Simulation summary

When unstrained Mo3Te4 (R-3) is measured, a = 10.2, c = 11.65 Å. Within r²SCAN, Chevrel-phase Mo3Te4 (+2% uniaxial strain along [0001]) is found to have a lattice constant a of 10.31 Å, a lattice constant c of 12.15 Å, a density of 7.110 g/cm³, a mean distance to the nearest neighbour of 2.715 Å, a shortest distance from Te to its first shell of neighbours of 2.738 Å and a longest distance from Te to its first shell of neighbours of 2.904 Å.

Within HSE, Ag2CdGeSe3Te [Cm] (+1% uniaxial strain along [100]) is found to have a lattice constant a of 8.667 Å, a lattice constant b of 8.419 Å, a lattice constant c of 7.485 Å, a density of 5.658 g/cm³, a mean distance to the nearest neighbour of 2.517 Å and a shortest distance from Ag to its first shell of neighbours of 2.652 Å.

Within GGA-PBEsol, ScFe2Ga4 [I4/mmm] (at 4 GPa) is found to have a lattice constant a of 6.238 Å, a lattice constant c of 4.923 Å, a density of 7.551 g/cm³, a mean distance to the nearest neighbour of 2.508 Å, a shortest distance from Fe to its first shell of neighbours of 2.461 Å and a longest distance from Fe to its first shell of neighbours of 2.564 Å.

Ge2 Mo1 V2 [#127] was studied in r²SCAN, where its lattice constant a equals 6.588 Å, its lattice constant c equals 3.307 Å, its density equals 7.938 g/cm³, its mean distance to the nearest neighbour equals 2.505 Å, its shortest distance from Mo to its first shell of neighbours equals 2.562 Å and its longest distance from Mo to its first shell of neighbours equals 2.562 Å.

Ge1 V5 [#65] (-0.75% biaxial strain in the (100) plane) was studied in r²SCAN, where its lattice constant a equals 4.164 Å, its lattice constant b equals 12.23 Å, its lattice constant c equals 3.123 Å, its density equals 6.837 g/cm³, its mean distance to the nearest neighbour equals 2.544 Å and its shortest distance from V to its first shell of neighbours equals 2.514 Å.

Within r²SCAN, Al8 Co1 Pt2 Ru5 [#139] is found to have a lattice constant a of 4.234 Å, a lattice constant c of 23.65 Å, a density of 9.166 g/cm³, a mean distance to the nearest neighbour of 2.549 Å, a shortest distance from Al to its first shell of neighbours of 2.515 Å and a longest distance from Al to its first shell of neighbours of 3.238 Å.

Within HSE, SrCaAg2AsP [P-3m1] is found to have a lattice constant a of 4.447 Å, a lattice constant c of 16.11 Å, a density of 5.410 g/cm³, a mean distance to the nearest neighbour of 2.790 Å, a shortest distance from Sr to its first shell of neighbours of 3.292 Å and a longest distance from Sr to its first shell of neighbours of 3.378 Å.

RbK2Ag3C6 [C2/m] was studied in HSE, where its lattice constant a equals 12.31 Å, its lattice constant b equals 6.234 Å, its lattice constant c equals 8.179 Å, its density equals 3.008 g/cm³, its mean distance to the nearest neighbour equals 1.910 Å and its β of the conventional cell equals 100.3 °.

Al7 P6 Sb1 [#8] (at 0.5 GPa) was studied in r²SCAN, where its lattice constant a equals 13.03 Å, its lattice constant b equals 3.931 Å, its lattice constant c equals 11.79 Å, its density equals 2.745 g/cm³, its mean distance to the nearest neighbour equals 2.382 Å and its shortest distance from Sb to its first shell of neighbours equals 2.581 Å.

Measurements on C14H12N2O4 (P-1) find a = 3.804, b = 8.874, c = 9.876 Å (single crystal, 150 K, single-crystal diffraction, on the paper's own axes). Within HSE06+D3, C14H12N2O4 [#2] (+1.6% biaxial strain in the (001) plane) is found to have a lattice constant a of 3.905 Å, a lattice constant b of 8.994 Å, a lattice constant c of 9.439 Å, a density of 1.484 g/cm³, a mean distance to the nearest neighbour of 1.131 Å and a shortest distance from O to its first shell of neighbours of 1.049 Å.

LaYSn2Sb2O12 [P31m] (+0.75% biaxial strain in the (0001) plane) was studied in r²SCAN, where its lattice constant a equals 5.362 Å, its lattice constant c equals 10.09 Å, its density equals 5.954 g/cm³, its mean distance to the nearest neighbour equals 2.062 Å, its shortest distance from La to its first shell of neighbours equals 2.321 Å and its longest distance from La to its first shell of neighbours equals 2.321 Å.

Bi2 O10 Te3 [#15] (-1.5% biaxial strain in the (001) plane) was studied in r²SCAN, where its lattice constant a equals 16.02 Å, its lattice constant b equals 7.710 Å, its lattice constant c equals 8.257 Å, its density equals 6.685 g/cm³, its mean distance to the nearest neighbour equals 1.908 Å and its shortest distance from Bi to its first shell of neighbours equals 2.209 Å.